Relaxed structures from a DFT study of interstitial Cu in MoO3 (Pnma)

They can include metastable forms and reference structures, such as a clean host or a free molecule. Learned potentials proposed many of the starting structures, and made any amorphous part.

A periodic cell (CuMo32O96, charge -1), relaxed in r2SCAN+rVV10 with forces of up to 0.35 eV/Å left:
129
Lattice="0 7.3568 -7.8071 0 -7.3568 -7.8071 -13.7642 0 0" pbc="T T T"
Mo -5.422 0.914 -13.965
O -3.768 0.917 -13.799
O -5.951 -0.926 -13.66
O -1.28 -0.936 -13.716
O -7.785 0.91 -13.667
O -12.582 0.866 -13.604
O -9.971 -0.943 -13.527
Mo -8.319 -0.928 -13.367
Mo -1.496 -0.927 -11.99
Mo -1.493 2.751 -11.999
O -5.653 -2.77 -11.784
O -3.159 -0.936 -11.823
O -5.634 0.91 -11.786
O -3.155 2.749 -11.809
O -12.948 2.751 -11.771
O -0.971 -2.766 -11.688
O -10.665 0.905 -11.687
O -1.003 0.907 -11.705
O -10.684 -2.772 -11.586
O -12.923 -0.938 -11.638
O -8.083 -0.929 -11.638
Mo -12.334 0.897 -11.635
O -8.071 2.753 -11.645
Mo -12.346 -2.769 -11.474
Mo -5.419 -2.772 -10.059
Mo -5.409 0.899 -10.061
Mo -5.409 4.604 -10.06
O -3.765 -2.779 -9.892
O -3.755 0.909 -9.882
O -3.756 4.595 -9.89
O -5.964 -4.605 -9.752
O -1.269 -4.597 -9.802
O -7.795 -2.766 -9.761
O -5.939 -0.933 -9.757
O -1.288 -0.93 -9.811
O -7.736 0.9 -9.771
O -12.539 0.981 -9.759
O -5.95 2.752 -9.758
O -1.267 2.759 -9.814
O -7.756 4.596 -9.767
O -12.552 -2.778 -9.655
O -12.565 4.53 -9.746
O -9.982 -4.607 -9.616
O -9.971 -0.89 -9.637
O -9.894 2.703 -9.641
Mo -8.329 -4.607 -9.459
Mo -8.319 -0.928 -9.467
Mo -8.206 2.745 -9.458
Cu -11.715 2.803 -9.486
Mo -1.503 -4.6 -8.079
Mo -1.499 -0.93 -8.087
Mo -1.492 2.756 -8.09
Mo -1.502 6.438 -8.085
O -5.654 -6.444 -7.884
O -3.166 -4.595 -7.929
O -5.65 -2.765 -7.885
O -3.161 -0.93 -7.915
O -5.643 0.913 -7.881
O -3.154 2.755 -7.925
O -5.642 4.591 -7.883
O -3.164 6.43 -7.911
O -0.995 -6.44 -7.796
O -0.985 -2.761 -7.787
O -12.935 -0.919 -7.776
O -0.975 0.916 -7.799
O -0.975 4.593 -7.788
O -12.945 6.436 -7.774
O -10.659 -6.44 -7.677
O -12.903 -4.602 -7.71
O -8.089 -4.606 -7.733
Mo -12.32 -2.774 -7.658
O -10.658 -2.763 -7.693
O -8.091 -0.92 -7.737
O -12.92 2.75 -7.744
O -8.041 2.751 -7.732
O -10.706 4.662 -7.658
O -8.092 6.427 -7.738
Mo -12.323 -6.425 -7.638
O -10.707 0.857 -7.634
Mo -12.378 0.862 -7.522
Mo -12.378 4.655 -7.541
Mo -5.423 -2.764 -6.157
Mo -5.42 0.915 -6.154
Mo -5.422 4.592 -6.155
O -3.769 -2.767 -5.984
O -3.766 0.922 -5.981
O -3.768 4.585 -5.98
O -5.953 -4.604 -5.855
O -1.303 -4.608 -5.92
O -7.777 -2.763 -5.864
O -5.949 -0.924 -5.852
O -1.278 -0.902 -5.908
O -7.781 0.915 -5.855
O -1.268 2.747 -5.906
O -7.776 4.588 -5.86
O -12.566 -2.714 -5.793
O -12.594 0.898 -5.755
O -9.965 2.757 -5.753
O -5.957 2.753 -5.85
O -12.582 4.605 -5.764
O -9.969 -4.593 -5.727
O -9.969 -0.922 -5.722
Mo -8.316 -4.604 -5.563
Mo -8.317 -0.927 -5.56
Mo -8.314 2.753 -5.553
Mo -1.498 -0.921 -4.183
Mo -1.482 2.753 -4.179
O -5.642 -2.763 -3.977
O -3.161 -0.911 -4.018
O -5.652 0.917 -3.977
O -3.145 2.753 -4.011
O -1.003 -2.757 -3.91
Mo -12.339 -2.746 -3.852
O -10.67 -2.742 -3.856
O -0.974 0.918 -3.869
O -12.932 -0.91 -3.822
O -8.084 -0.928 -3.831
O -10.69 0.914 -3.781
O -12.923 2.752 -3.83
O -8.107 2.755 -3.824
Mo -12.352 0.916 -3.652
Mo -5.421 0.919 -2.251
O -3.767 0.925 -2.083
O -1.294 -0.931 -2.003
O -7.792 0.912 -1.958
O -5.943 -0.921 -1.949
O -9.974 -0.944 -1.83
O -12.551 0.93 -1.84
Mo -8.322 -0.926 -1.66

A periodic cell (CuMo32O96, charge +1), relaxed in r2SCAN+rVV10 with forces of up to 0.23 eV/Å left:
129
Lattice="0 7.3568 -7.8071 0 -7.3568 -7.8071 -13.7642 0 0" pbc="T T T"
Mo -5.464 0.904 -13.852
O -5.998 -0.93 -13.71
O -1.2 -0.915 -13.741
O -3.805 0.894 -13.723
O -12.505 0.918 -13.582
O -7.839 0.916 -13.648
O -10.029 -0.93 -13.511
Mo -8.374 -0.926 -13.362
Mo -1.421 -0.921 -12.015
Mo -1.418 2.759 -12.009
O -3.08 2.757 -11.859
O -5.706 -2.711 -11.838
O -3.079 -0.935 -11.845
O -5.71 0.863 -11.766
O -0.887 -2.761 -11.716
O -12.828 -0.921 -11.709
O -0.894 0.915 -11.702
O -12.83 2.758 -11.703
O -10.637 -2.765 -11.574
O -8.126 -0.935 -11.636
O -10.64 0.923 -11.561
O -8.167 2.761 -11.625
Mo -12.294 -2.76 -11.404
Mo -12.298 0.919 -11.397
Mo -5.508 -2.702 -10.123
Mo -5.447 0.927 -10.034
Mo -5.447 4.592 -10.033
O -3.849 -2.736 -9.923
O -3.791 0.914 -9.908
O -3.791 4.605 -9.906
O -5.979 -4.598 -9.823
O -1.142 -4.596 -9.838
O -7.805 -2.761 -9.76
O -1.199 -0.931 -9.832
O -7.837 0.919 -9.763
O -5.974 2.759 -9.788
O -1.202 2.761 -9.839
O -7.837 4.597 -9.759
O -12.508 -2.759 -9.677
O -6 -0.913 -9.72
O -12.526 0.917 -9.673
O -12.526 4.6 -9.674
O -10.019 -4.598 -9.604
O -10.03 -0.923 -9.626
O -10.04 2.758 -9.595
Mo -8.364 -4.599 -9.46
Mo -8.377 -0.913 -9.459
Mo -8.385 2.757 -9.46
Cu -4.792 -4.597 -8.071
Mo -1.275 -4.597 -8.118
Mo -1.421 -0.918 -8.108
Mo -1.436 2.76 -8.116
Mo -1.42 6.435 -8.109
O -3.096 2.76 -7.962
O -2.965 -4.599 -7.913
O -3.08 -0.956 -7.943
O -5.683 0.94 -7.916
O -5.684 4.578 -7.917
O -3.08 6.471 -7.943
O -0.844 -6.444 -7.804
O -5.682 -6.337 -7.83
O -12.822 -4.598 -7.802
O -5.683 -2.86 -7.829
O -0.844 -2.752 -7.8
O -12.816 -0.914 -7.803
O -0.908 0.919 -7.81
O -12.84 2.758 -7.81
O -0.906 4.599 -7.806
O -12.815 6.429 -7.803
O -10.619 -6.444 -7.665
O -8.106 -4.6 -7.734
O -10.619 -2.752 -7.665
O -8.149 -0.923 -7.734
O -10.635 0.93 -7.66
O -8.121 2.757 -7.738
O -10.635 4.587 -7.66
O -8.149 6.445 -7.734
Mo -12.275 -6.456 -7.497
Mo -12.276 -2.742 -7.496
Mo -12.293 0.927 -7.499
Mo -12.292 4.588 -7.499
Mo -5.459 0.928 -6.186
Mo -5.459 4.589 -6.187
Mo -5.464 -2.744 -6.044
O -3.806 0.922 -6.012
O -3.806 4.595 -6.014
O -1.166 -4.601 -5.92
O -3.804 -2.734 -5.917
O -5.997 -0.91 -5.902
O -1.2 -0.92 -5.934
O -7.82 0.921 -5.869
O -5.983 2.759 -5.858
O -1.218 2.756 -5.946
O -7.82 4.595 -5.873
O -12.505 -2.757 -5.774
O -7.839 -2.757 -5.845
O -12.525 0.925 -5.776
O -12.525 4.591 -5.776
O -10.03 -4.598 -5.731
O -6.005 -4.598 -5.729
O -10.029 -0.91 -5.704
O -10.015 2.759 -5.719
Mo -8.374 -0.916 -5.555
Mo -8.361 2.758 -5.559
Mo -8.377 -4.599 -5.547
Mo -1.421 -0.917 -4.208
Mo -1.413 2.759 -4.221
O -5.71 -2.702 -3.958
O -3.079 -0.903 -4.038
O -5.706 0.873 -4.031
O -3.069 2.757 -4.017
O -0.895 -2.754 -3.899
O -12.828 -0.919 -3.901
O -0.886 0.923 -3.905
O -12.832 2.758 -3.903
O -10.64 -2.762 -3.754
O -8.126 -0.908 -3.829
O -10.637 0.926 -3.767
O -8.128 2.76 -3.83
Mo -12.298 -2.76 -3.591
Mo -12.293 0.918 -3.596
Mo -5.507 0.865 -2.316
O -3.848 0.897 -2.117
O -1.199 -0.915 -2.025
O -7.805 0.92 -1.957
O -6 -0.924 -1.913
O -12.508 0.919 -1.869
O -10.03 -0.916 -1.819
Mo -8.377 -0.928 -1.652

A periodic cell (CuMo32O96, charge +3), relaxed in r2SCAN+rVV10 with forces of up to 0.15 eV/Å left:
129
Lattice="0 7.3568 -7.8071 0 -7.3568 -7.8071 -13.7642 0 0" pbc="T T T"
Mo -5.374 0.875 -13.964
O -3.724 0.912 -13.801
O -5.924 -0.935 -13.66
O -1.27 -0.915 -13.749
O -12.633 0.925 -13.579
O -7.712 0.93 -13.641
O -9.959 -0.849 -13.53
Mo -8.309 -0.919 -13.351
Mo -1.489 -0.92 -12.021
Mo -1.487 2.759 -12.011
O -3.146 -0.914 -11.854
O -5.605 -2.752 -11.775
O -5.627 0.933 -11.79
O -3.143 2.757 -11.838
O -0.958 -2.755 -11.716
O -12.876 -0.913 -11.701
O -0.943 0.917 -11.704
O -12.912 2.759 -11.683
O -8.083 -0.913 -11.63
O -10.721 0.974 -11.598
O -8.17 2.761 -11.607
O -10.706 -2.808 -11.517
Mo -12.373 -2.763 -11.392
Mo -12.375 0.924 -11.367
Mo -5.347 -2.722 -10.056
Mo -5.385 0.935 -10.061
Mo -5.385 4.583 -10.06
O -3.696 -2.745 -9.901
O -3.735 0.953 -9.905
O -3.735 4.563 -9.904
O -5.946 -4.599 -9.772
O -1.301 -4.597 -9.827
O -7.725 -2.746 -9.787
O -1.28 -0.912 -9.826
O -5.981 2.758 -9.762
O -1.252 2.761 -9.827
Mo -8.091 -4.598 -9.711
O -12.649 -2.764 -9.68
O -5.911 -0.905 -9.749
O -7.796 0.934 -9.742
O -7.795 4.583 -9.738
O -9.876 -4.596 -9.55
O -9.952 -0.941 -9.599
O -12.552 0.909 -9.641
O -9.959 2.758 -9.578
O -12.552 4.608 -9.642
Mo -8.299 -0.901 -9.445
Mo -8.31 2.758 -9.401
Mo -1.53 -4.598 -8.112
Mo -1.53 -0.883 -8.11
Mo -1.501 2.759 -8.108
Mo -1.528 6.399 -8.11
O -3.187 -0.888 -7.956
O -3.158 2.759 -7.963
O -3.185 6.402 -7.956
O -5.607 -6.433 -7.883
O -3.187 -4.598 -7.94
O -5.607 -2.766 -7.883
O -5.639 0.945 -7.874
O -5.64 4.571 -7.875
O -0.964 -6.45 -7.806
O -13.002 -4.597 -7.788
O -8.018 -4.598 -7.84
O -0.964 -2.746 -7.803
O -12.896 -0.92 -7.796
O -0.952 0.925 -7.8
O -12.858 2.759 -7.787
O -0.951 4.593 -7.796
O -12.893 6.438 -7.796
O -10.833 -6.277 -7.734
Cu -9.936 -4.59 -7.724
O -10.835 -2.908 -7.732
O -8.063 -0.945 -7.72
O -8.083 2.756 -7.665
O -8.063 6.467 -7.721
O -10.677 0.915 -7.634
O -10.676 4.602 -7.634
Mo -12.543 -6.46 -7.484
Mo -12.545 -2.734 -7.483
Mo -12.337 0.935 -7.483
Mo -12.337 4.582 -7.484
Mo -5.373 -2.716 -6.157
Mo -5.379 0.941 -6.153
Mo -5.379 4.575 -6.154
O -3.723 -2.753 -5.994
O -3.727 0.948 -6.01
O -3.727 4.567 -6.011
O -9.803 -4.596 -5.926
O -5.994 -4.599 -5.856
O -1.283 -4.601 -5.933
O -5.924 -0.906 -5.854
O -1.271 -0.921 -5.942
O -1.263 2.756 -5.942
O -12.634 -2.763 -5.77
O -7.711 -2.769 -5.837
O -12.571 0.912 -5.766
O -7.82 0.931 -5.832
O -5.96 2.759 -5.82
O -12.571 4.606 -5.766
O -7.82 4.585 -5.837
O -9.958 -0.99 -5.72
O -9.993 2.759 -5.715
Mo -8.344 2.759 -5.636
Mo -8.06 -4.598 -5.491
Mo -8.308 -0.922 -5.543
Mo -1.489 -0.918 -4.214
Mo -1.487 2.758 -4.219
O -5.627 -2.774 -3.982
O -3.146 -0.925 -4.047
O -5.605 0.91 -3.969
O -3.145 2.756 -4.048
O -0.943 -2.756 -3.901
O -12.876 -0.925 -3.893
O -0.958 0.915 -3.905
O -12.91 2.759 -3.908
O -10.721 -2.812 -3.791
O -8.082 -0.929 -3.822
O -8.12 2.761 -3.81
O -10.706 0.969 -3.709
Mo -12.375 -2.762 -3.56
Mo -12.373 0.924 -3.584
Mo -5.348 0.882 -2.249
O -3.697 0.904 -2.094
O -1.279 -0.934 -2.019
O -7.726 0.907 -1.982
O -5.911 -0.935 -1.942
O -12.649 0.927 -1.872
O -9.952 -0.899 -1.792
Mo -8.3 -0.938 -1.639

A periodic cell (CuMo64O192, charge +1), relaxed in r2SCAN+rVV10:
257
Lattice="0 0 -15.6142 13.7642 0 -7.8071 0 -14.7136 -7.8071" pbc="T T T"
Mo 12.291 -11.954 -27.628
O 8.161 -13.808 -27.409
O 10.636 -11.954 -27.44
O 12.838 -13.795 -27.329
O 12.838 -10.114 -27.329
Mo 8.398 -13.816 -25.688
Mo 8.398 -10.093 -25.688
O 10.055 -13.821 -25.525
O 12.55 -11.954 -25.455
O 10.055 -10.088 -25.524
O 12.552 -8.276 -25.458
O 6.062 -13.8 -25.397
O 7.87 -11.955 -25.398
Mo 5.617 -11.954 -25.116
Mo 12.326 -11.954 -23.73
Mo 12.329 -8.279 -23.732
Mo 12.316 -4.614 -23.732
O 10.668 -11.955 -23.567
O 10.673 -8.267 -23.566
O 10.66 -4.613 -23.572
O 8.174 -13.794 -23.507
O 8.175 -10.115 -23.507
O 8.132 -6.426 -23.506
O 12.864 -13.792 -23.423
O 5.851 -11.954 -23.389
O 12.864 -10.117 -23.423
O 12.869 -6.444 -23.423
O 12.838 -2.775 -23.423
O 3.024 -13.843 -23.304
Cu 3.226 -11.948 -23.336
Mo 1.302 -13.826 -23.116
Mo 8.387 -13.813 -21.781
Mo 8.388 -10.096 -21.781
Mo 8.358 -6.423 -21.78
Mo 8.342 -2.757 -21.782
O 10.043 -13.81 -21.608
O 12.54 -11.955 -21.555
O 10.043 -10.099 -21.607
O 12.55 -8.276 -21.553
O 10.014 -6.417 -21.616
O 12.551 -4.604 -21.555
O 9.998 -2.768 -21.618
O 12.524 -0.928 -21.559
O 6.055 -13.788 -21.469
O 7.839 -11.954 -21.467
O 6.057 -10.12 -21.469
O 7.843 -8.27 -21.478
O 5.985 -6.441 -21.475
O 7.805 -4.595 -21.472
O 1.145 -13.801 -21.397
O 3.932 -11.953 -21.443
O 1.145 -10.105 -21.397
O 3.824 -8.309 -21.338
Mo 5.479 -8.273 -21.168
Mo 5.609 -11.954 -21.133
Mo 12.305 -11.954 -19.832
Mo 12.317 -8.272 -19.829
Mo 12.327 -4.599 -19.829
Mo 12.314 -0.925 -19.829
O 10.646 -11.955 -19.677
O 10.659 -8.261 -19.671
O 10.671 -4.598 -19.666
O 10.658 -0.938 -19.659
O 8.14 -13.793 -19.604
O 8.141 -10.116 -19.604
O 8.118 -6.436 -19.605
O 8.125 -2.765 -19.601
O 12.84 -13.794 -19.518
O 0.887 -11.954 -19.529
O 12.839 -10.115 -19.518
O 0.914 -8.282 -19.516
O 12.863 -6.436 -19.521
O 12.863 -2.758 -19.524
O 3.078 -13.758 -19.417
O 5.688 -11.954 -19.415
O 3.078 -10.152 -19.417
O 5.694 -8.288 -19.442
O 3.109 -6.446 -19.386
O 5.67 -4.599 -19.44
Mo 1.426 -13.787 -19.201
Mo 1.426 -10.121 -19.201
Mo 1.453 -6.441 -19.21
Mo 8.352 -13.795 -17.875
Mo 8.353 -10.114 -17.875
Mo 8.343 -6.44 -17.878
Mo 8.359 -2.773 -17.877
O 10.008 -13.802 -17.704
O 10.008 -10.107 -17.704
O 9.999 -6.428 -17.716
O 10.016 -2.779 -17.718
O 12.552 -0.919 -17.652
O 5.992 -13.787 -17.56
O 7.818 -11.955 -17.57
O 12.484 -11.955 -17.648
O 5.992 -10.123 -17.56
O 7.811 -8.279 -17.57
O 12.51 -8.259 -17.647
O 5.976 -6.442 -17.57
O 7.807 -4.604 -17.569
O 12.548 -4.588 -17.65
O 5.992 -2.759 -17.563
O 7.847 -0.93 -17.566
O 1.24 -13.783 -17.475
O 1.24 -10.124 -17.475
O 1.239 -6.441 -17.484
O 1.224 -2.759 -17.482
O 3.809 -11.954 -17.416
O 3.797 -8.295 -17.44
O 3.793 -4.595 -17.425
O 3.829 -0.898 -17.432
Mo 5.452 -8.282 -17.26
Mo 5.45 -4.604 -17.261
Mo 5.485 -0.925 -17.267
Mo 5.464 -11.954 -17.233
Mo 12.259 -11.954 -15.927
Mo 12.27 -8.242 -15.925
Mo 12.316 -4.581 -15.925
Mo 12.329 -0.916 -15.925
O 10.613 -8.236 -15.764
O 10.659 -4.582 -15.764
O 10.673 -0.929 -15.759
O 8.121 -13.793 -15.7
O 10.601 -11.955 -15.748
O 8.121 -10.116 -15.699
O 8.115 -6.438 -15.7
O 8.131 -2.769 -15.698
O 12.797 -13.813 -15.625
O 0.921 -11.954 -15.601
O 12.796 -10.095 -15.625
O 0.927 -8.283 -15.612
O 12.837 -6.42 -15.616
O 0.928 -4.605 -15.611
O 12.869 -2.751 -15.615
O 0.857 -0.931 -15.625
O 3.116 -13.785 -15.457
O 5.678 -11.955 -15.508
O 3.115 -10.122 -15.458
O 5.666 -8.281 -15.534
O 3.119 -6.448 -15.471
O 5.673 -4.598 -15.536
O 3.098 -2.737 -15.477
O 5.704 -0.895 -15.54
Mo 1.458 -13.789 -15.293
Mo 1.458 -10.119 -15.294
Mo 1.462 -6.449 -15.304
Mo 1.442 -2.777 -15.311
Mo 8.352 -13.795 -13.975
Mo 8.352 -10.114 -13.975
Mo 8.342 -6.439 -13.974
Mo 8.358 -2.772 -13.973
O 10.009 -13.807 -13.814
O 10.009 -10.103 -13.814
O 12.524 -8.267 -13.751
O 9.998 -6.428 -13.81
O 10.014 -2.778 -13.809
O 5.993 -13.791 -13.659
O 7.826 -11.955 -13.661
O 12.475 -11.955 -13.742
O 5.994 -10.118 -13.66
O 7.811 -8.277 -13.668
O 5.978 -6.438 -13.665
O 7.805 -4.601 -13.665
O 12.551 -4.591 -13.748
O 5.984 -2.754 -13.668
O 7.842 -0.925 -13.67
O 12.551 -0.919 -13.745
O 1.233 -13.795 -13.568
O 1.232 -10.112 -13.568
O 1.238 -6.447 -13.579
O 1.222 -2.749 -13.587
O 3.805 -11.954 -13.495
O 3.796 -8.288 -13.504
O 3.792 -4.594 -13.526
O 3.823 -0.885 -13.531
Mo 5.463 -11.954 -13.36
Mo 5.455 -8.278 -13.355
Mo 5.449 -4.6 -13.359
Mo 5.478 -0.922 -13.36
Mo 12.314 -8.269 -12.022
Mo 12.327 -4.596 -12.022
Mo 12.318 -0.923 -12.022
O 10.659 -8.257 -11.851
O 10.671 -4.597 -11.859
O 10.66 -0.935 -11.865
O 8.161 -10.101 -11.794
O 8.125 -6.431 -11.794
O 8.118 -2.758 -11.798
O 0.891 -11.954 -11.72
O 0.914 -8.282 -11.692
O 12.863 -6.436 -11.717
O 0.928 -4.595 -11.711
O 12.863 -2.759 -11.713
O 0.913 -0.913 -11.709
O 5.718 -11.955 -11.632
O 5.696 -8.277 -11.632
O 3.109 -6.443 -11.563
O 5.67 -4.597 -11.633
O 3.109 -2.746 -11.579
O 5.692 -0.907 -11.635
O 3.091 -13.768 -11.533
O 3.09 -10.138 -11.534
Mo 1.431 -13.787 -11.398
Mo 1.431 -10.121 -11.398
Mo 1.452 -6.435 -11.401
Mo 1.453 -2.753 -11.403
Mo 8.36 -6.422 -10.07
Mo 8.343 -2.756 -10.072
O 10.016 -6.416 -9.91
O 9.999 -2.767 -9.909
O 6.063 -10.108 -9.783
O 7.848 -8.266 -9.759
O 5.992 -6.436 -9.756
O 7.807 -4.591 -9.762
O 12.549 -4.607 -9.843
O 5.976 -2.753 -9.763
O 7.81 -0.916 -9.763
O 12.511 -0.936 -9.84
O 1.178 -13.754 -9.67
O 1.178 -10.154 -9.671
O 1.223 -6.435 -9.675
O 1.239 -2.752 -9.677
O 3.909 -11.953 -9.596
O 3.829 -8.296 -9.627
O 3.793 -4.599 -9.619
O 3.796 -0.9 -9.631
Mo 5.486 -8.27 -9.461
Mo 5.45 -4.591 -9.455
Mo 5.452 -0.913 -9.452
Mo 12.271 -0.952 -8.118
O 10.614 -0.959 -7.959
O 8.115 -2.757 -7.893
O 0.713 -11.953 -7.761
O 0.855 -8.262 -7.818
O 0.928 -4.589 -7.804
O 0.927 -0.912 -7.805
O 3.023 -10.055 -7.691
O 5.704 -8.3 -7.733
O 3.098 -6.458 -7.672
O 5.673 -4.598 -7.729
O 3.119 -2.746 -7.663
O 5.666 -0.915 -7.726
Mo 1.3 -10.08 -7.502
Mo 1.442 -6.417 -7.505
Mo 1.462 -2.745 -7.497
O 5.977 -2.757 -5.857
O 7.811 -0.919 -5.861
O 1.222 -6.445 -5.78
O 1.238 -2.747 -5.771
O 3.792 -4.601 -5.72
O 3.796 -0.906 -5.696
Mo 5.449 -4.595 -5.552
Mo 5.454 -0.917 -5.548
O 0.928 -4.599 -3.904
O 0.915 -0.913 -3.884
O 3.11 -2.752 -3.756
O 5.695 -0.919 -3.824
Mo 1.452 -2.759 -3.594
